First-principles data

Crystal; Space group; Case; Functional; Remark; Result; expt.
Sr2AgZn; P4/mmm; -; DFT-PBEsol; -; "second-order elastic constant C33 47.89 GPa; second-order elastic constant C44 19.91 GPa; isotropically averaged Drude plasma energy 4.981 eV; Drude plasma frequency for light polarized in the basal plane 4.955 eV; c-axis Drude plasma frequency 5.033 eV; direction-averaged resistivity scaling figure of merit (ρ_0λ) 12.13 10⁻¹⁶ Ω m²"; -
LiInSi2O6; C222; -; DFT-PBEsol; -; enthalpy of formation -2.43 eV/atom; -
Ta3FeRh2; P4/mmm; on the lattice of Hf3FeRh2; DFT-r2SCAN; without LO-TO splitting; highest-frequency Γ mode without LO–TO splitting 208 cm-1; -
ZnMg3SeS3; Pmm2; -; DFT-HSE06; -; theoretical bandgap energy 3.61 eV; -
TlScTe2; R3m; -; DFT-HSE06; -; enthalpy of formation -1.09 eV/atom; -
Ta3Ge5As; C2; -; DFT-r2SCAN; -; cell volume per atom 16.1 A^3/atom; -
ZrAuPb; P-6m2; on the lattice of ZrAuGa; DFT-PBEsol; -; theoretical bandgap energy 0.00 eV; -
BaSrHgP2; Cmc21; -; DFT-PBEsol; -; "aggregate shear-wave velocity V_S 2.180 km/s; Debye temperature (elastic) 239.0 K"; -
LaRh2PdB; P4/mmm; -; HSE12; -; density of electronic states g(E) within roughly 0.4 eV on either side of the Fermi level 0.143 states/eV per atom; -
MgCdZnTe3; R3m; -; DFT (LDA); -; electron band mass 0.10 m0; -
MoRu5; P-62m; -; PET-OMAD-S (machine-learned potential); without LO-TO splitting; highest-frequency Γ mode without LO–TO splitting 245 cm-1; -
GeSn4C; Cm; -; DFT-r2SCAN; -; theoretical bandgap energy 0.00 eV; -
mercuric cyanamide (HgCN2); P2_1/c; +1.2% uniaxial strain along [001]; r²SCAN+rVV10; -; "lattice parameter a 5.493 Å; b-axis length 6.982 Å; cell length c 6.804 Å; density ρ 6.609 g/cm^3; mean NN distance 1.434 Å; shortest N nearest-neighbour distance 1.187 Å"; HgCN2 (P21/c): a = 5.552 Å (diffraction by Liu et al., on the paper's own axes)
HfSnS3Te; P3m1; -; RPA@r²SCAN; -; enthalpy of formation -1.02 eV/atom; -
YGa4AlN6; P3m1; -; GW (G0W0@PBE); -; theoretical bandgap energy 2.99 eV; -
Na2PdS2; Immm; -; PBEsol+DMFT; -; "largest lasting magnetic moment of any d shell in the paramagnetic regime 0.000 μB; max. instantaneous d moment 0.788 μB"; -
Cs2NaIrCl6; Fm-3m; -0.8% uniaxial strain along [110]; DFT-r2SCAN; -; "elastic strain energy 0.193 meV/atom; applied uniaxial stress (σ > 0 for tension) -0.285 GPa"; -
Pb6S2Se3Te; P2/m; -; r²SCAN+rVV10; -; enthalpy of formation -0.65 eV/atom; -
AgPd5Al4; P4/mmm; -; PET-OMat-S (machine-learned potential); -; cell volume per atom 15.0 A^3/atom; -
MgZnSeS; P1; -2.4% biaxial strain in the (001) plane; DFT-PBEsol; -; theoretical bandgap energy 1.73 eV; -
LuInB2O6; R-3; -; TM; -; cell volume per atom 11.0 A^3/atom; -
Nb2Ta; C2/m; -; MS1; -; "density of electronic states g(E) within roughly 0.2 eV on either side of the Fermi level 1.411 states/eV per atom; average Fermi velocity 4.776 10⁵ m/s"; -
Ga4SeS5; Cm; -; rVV10; -; enthalpy of formation -0.66 eV/atom; -
YNiZn4; R3m; on the lattice of YPdZn4; SevenNet-l3i5 (machine-learned potential); without LO-TO splitting; highest-frequency Γ mode without LO–TO splitting 233 cm-1; -
ZrNbAl3Ga; R3m; -; SCAN+rVV10; -; "density of electronic states g(E) within roughly 0.4 eV on either side of the Fermi level 0.378 states/eV per atom; mixing enthalpy with respect to F-43m ZrNbAl4 and F-43m ZrNbGa4 -38.52 meV/atom"; -
LiGeNO; Pmmn; -; DFT-HSE06; without LO-TO splitting; highest-frequency Γ mode without LO–TO splitting 787 cm-1; -
chalcopyrite CdSnAs2; I-42d; -; DFT-r2SCAN; -; "Voigt–Reuss–Hill shear modulus 25.68 GPa; Hill-averaged Young's modulus 66.74 GPa; second-order elastic constant C11 77.87 GPa; second-order elastic constant C12 44.17 GPa; second-order elastic constant C13 44.77 GPa; second-order elastic constant C33 75.84 GPa"; Young's modulus 75 GPa
InGa2AlO6; R-3; +1.5% biaxial strain in the (0001) plane; DFT-PBEsol; -; "elastic strain energy 6.878 meV/atom; avg. in-plane stress (+ = tension) 6.818 GPa"; -
HgAsAlSeTe3; P1; -; mBEEF; -; electron band mass 0.39 m0; -
LiCuGa2Se4; I-4; -; DFT-r2SCAN; -; hole effective mass m_h* harmonically averaged over directions 0.467 m0; -
InGaSSe2; Cc; -; DFT-r2SCAN; -; "mean clamped-ion dielectric constant 5.005; polarization-averaged long-wavelength refractive index 2.237"; -
Ga5PAsSb3; R3m; -; PET-OMat-S (machine-learned potential); without LO-TO splitting; highest-frequency Γ mode without LO–TO splitting 328 cm-1; -